DFT results

* Ge1 Si1 V1 (No. 43), uniaxial strain ε = +0.75% along [100]: r2SCAN volume 14 Å³/atom
* wurtzite SnC: HSE06@PBE calculated minimum direct band gap 1.762 eV
* Al2SbBi (Pm), Pm order with 44% unlike pairs: SCAN (remark: doubtful: it includes the strain energy of another functional's geometry) E_form -0.1 eV per atom
* ordered Si0.5Ge0.5 (No. 186): PET-OMAD-S (machine-learned potential) (remark: without LO-TO splitting) highest optical phonon frequency at Γ 478 cm^-1 [observed: Si0.5Ge0.5 (diamond-type random alloy, Fd-3m): highest zone-centre phonon 490 cm⁻¹ (film, 300 K, Raman scattering)]